[LAK] BaMoSe3 (P63/mmc) (remark: doubtful: it includes the strain energy of another functional's geometry): E_f = -1.2 eV/atom
[PBEsol] Tl3PoF (Pm-3m): E_f = -0.7 eV/atom
[HSE06] sulvanite-type NbCu3Te4 (remark: doubtful: it includes the strain energy of another functional's geometry): E_f = -0.2 eV/atom
[PBEsol] MgSb2O6 (P-31m): E_f = -1.7 eV/atom [expt.: MgSb2O6 (P42/mnm): formation enthalpy -1733 kJ/mol (at 298 K, from the Gibbs energy and entropy)]
[PET-MAD-S 1.6 (machine-learned potential)] ScSiGe (Cmcm): E_f = -0.5 eV/atom
[HSE06] Zn4O3Se (I-42m): E_f = -1.3 eV/atom
[TM] Ti2NbCrC3 (Cm) (remark: doubtful: it includes the strain energy of another functional's geometry): E_f = -0.6 eV/atom
[PET-MAD-S 1.6 (machine-learned potential)] HfCa2Se4 (I4/mmm): E_f = -1.7 eV/atom
[r2SCAN] RhLa2CaO6 (R-3): E_f = -2.8 eV/atom
[PET-OMat-S (machine-learned potential)] CeAg2N2 (P-3m1): E_f = -0.3 eV/atom
[RPA@r²SCAN] Nb3VC2N2 (P3m1): E_f = -0.7 eV/atom
[PET-OMAD-S (machine-learned potential)] In2Sc5N7 (C2/m), C2/m configuration, 38% heteroatomic pairs: E_f = -1.4 eV/atom
[PET-OMAD-S+D3(BJ) (machine-learned potential)] Bi2S2Se (R-3m): E_f = -0.5 eV/atom
[WC] GaFe2La (P6_3/mmc) (remark: doubtful: it includes the strain energy of another functional's geometry): E_f = -0.1 eV/atom
[SCAN+rVV10] Ir3MnLa2P4 (P-4m2): E_f = -1.1 eV/atom
[PET-OMat-S (machine-learned potential)] NiCo4RuNb4 (P4/mmm): E_f = -0.1 eV/atom